crystal	space group	case	theory	remark	result	expt.
In2AsP (thickness 0.85 um, dopant conc. 1E+15 cm-3)	-	-	diode avalanche simulation with ionisation coefficients from HSE06-matched PBE bands and PBE phonons	-	breakdown voltage 32.5 V	-
WS2:Nb (12% WSe2, [Nb] = 10^20.6 cm⁻³, growth temperature 1000 °C, anion share 0.75)	-	-	VASP (PBEsol with hybrid band edges)	-	log₁₀(p/cm⁻³) 20.60; acceptor level EA 0.181 eV; dopant chemical potential relative to saturation 0.107 eV	-
Sn impurity in Al48N48	-	-	VASP (PBEsol, Makov-Payne)	-	depth of the (+1/−1) charge-state transition level 0.747 eV; effective electron correlation energy U -0.278 eV; photoionisation energy 1.95 eV	-
trigonal Pt8NbTi	P-3m1, trigonal	-	DFT (r2SCAN)	-	enthalpy of formation -0.7 eV/atom	-
Y3AsS3	R3c	-	DFT (r2SCAN)	-	enthalpy of formation -2.2 eV/atom	-
monoclinic V2Cr2Pb5O16	C2, monoclinic	NSP calculation	r²SCAN+rVV10	-	ρ_calc 6.56 g/cm^3; cohesive energy of the solid 5.05 eV/atom	-
ZnTe doped to 10^20.2 cm⁻³ with arsenic, grown at 900 °C in 10^−1 bar of hydrogen with the anion chemical potential a fraction 0.23 of the way from the anion-poor to the anion-rich limit, and subsequently annealed at 500 °C	-	-	VASP (PBEsol with hybrid band edges)	in holes, at the solubility limit	log₁₀ of the upper limit on doping in cm⁻³ 19.34	-
tetragonal Bi2La2K2O	I4/mmm, tetragonal	-	r²SCAN+rVV10	-	enthalpy of formation -1.5 eV/atom	-
(110) A15 PtTi3 surface	-	-	r²SCAN+rVV10	-	surface energy γ 2.5 J/m^2	-
tetragonal SnCdNi2Y4	I4/mcm, tetragonal	-	BEEF-vdW	-	ρ_calc 5.99 g/cm^3; total density of states (TDOS) at EF 1.18 per eV per atom	-
phosphorus-doped ZnTe containing 10 mol% CdTe, with a dopant concentration of 10^17.05 cm⁻³, after growth in 10^0 bar of hydrogen at 900 °C and anion share 0.4 followed by annealing at 400 °C	-	-	our DFT code (r²SCAN)	in holes, at the solubility limit	log₁₀ of the upper limit on doping in cm⁻³ 20.09	-
(001) tetragonal TlOs2P2 surface	I4/mmm, tetragonal	-	r²SCAN+rVV10	-	E_vac − EF 3.9 eV	-
tetragonal SrRb2Cl4	I-42d, tetragonal	-	DFT (r2SCAN)	-	mean atomic volume 30 Å^3/atom	-
Au/ZnSe(3 ML)/GaAs(110)	-	-	our DFT code (PBE)	-	n-type barrier height φBn 1.30 eV; log10 of the mid-gap state density 13.10 per eV and cm²; work of separation per unit area 0.772 J/m^2	-
monoclinic Cu3I2Cl	Cc, monoclinic	-	r²SCAN+rVV10	-	total magnetic moment per atom 0.0 μB/atom	-
LiInO2	Pna21	-	r²SCAN+rVV10	-	mean atomic volume 13 Å^3/atom	-
ThCr2Si2-type Co2LaP2	-	-	DFT (r2SCAN)	-	ρ_calc 6.64 g/cm^3; energy above the lowest-energy combination of other phases -8 meV atom⁻¹; cohesive energy of the solid 5.04 eV/atom; total density of states (TDOS) at EF 0.49 per eV per atom	-
rhombohedral praseodymium gallate	R-3c, rhombohedral	-	DFT (r2SCAN)	4f moments left out	total magnetic moment per atom 0.0 μB/atom	-
P-doped WS2 (10^17 cm⁻³) grown at 900 °C with an anion share of 0	-	-	our DFT code (r²SCAN)	in holes, at the solubility limit	log₁₀ of the upper limit on doping in cm⁻³ 17.99	-
tetragonal LaPb2F7	I4, tetragonal	-	DFT (r2SCAN)	-	mean atomic volume 16 Å^3/atom	-
cubic ordered CsI0.5Br0.5	Fm-3m, cubic	-	r²SCAN+rVV10	-	ρ_calc 4.57 g/cm^3; energy above the lowest-energy combination of other phases 18 meV atom⁻¹; cohesive energy of the solid 3.04 eV/atom	-
tetragonal CdHg2MgS4	P-4m2, tetragonal	-	r²SCAN+rVV10	-	enthalpy of formation -0.7 eV/atom	-
triclinic Sn3Tl2O7	P-1, triclinic	-	hybrid DFT (HSE06)	-	calculated VBM–CBM gap 2.9 eV	-
ZrN-gated HfO2/SiO2 bilayer (1.8 nm/0.7 nm) containing 1 cap-plane Y along with 3 O-plane and 4 contact-plane vacancies	-	-	our DFT code (LDA)	-	gate-source threshold voltage 0.259 V; log₁₀ of the gate dielectric leakage -3.71 A/cm²; sheet carrier concentration in the channel 6.70 10¹²/cm²; effective workfunction 4.46 eV; work of separation per unit area 9.01 J/m^2	-
Tl primary knock-on atom in GaAs strained by +2.5%	-	-	DFT (PBEsol)	-	formation energy of the Frenkel defect 4.62 eV; defect-pair relaxation volume 1.35 Å^3	-
NiAs-type PtSb	-	-	r²SCAN+rVV10	-	mean atomic volume 21 Å^3/atom	volume = 20.10 Å³/atom (diffraction)
(10-11) trigonal Sn7Th10 surface	P-31m, trigonal	-	DFT (PBE)	-	E_vac − EF 3.3 eV	-
CdAlCl4	P-1	-	HSE06+D3	-	calculated VBM–CBM gap 3.8 eV	-
orthorhombic W2VB4	Immm, orthorhombic	-	DFT (r2SCAN)	-	total magnetic moment per atom 0.0 μB/atom	-
GaN: GaN with 1 C, 1 Si and 2 H added, and 1 Ga removed, in charge state +2, structure 1f483f	-	-	our DFT code (PBEsol)	-	E − E_start -0.36 eV	-
cubic ordered Cs0.5K0.5I	Fm-3m, cubic	-	a fit to the RPA's screening (on r²SCAN's bands)	-	range-separation parameter of the model dielectric function 1.17 Å⁻¹	-
anatase-type SnO2	I41/amd	-	hybrid DFT (HSE06)	-	calculated Eg (direct) 3.86 eV	SnO2 (P42/mnm): band gap = 3.6 eV (300 K, optical)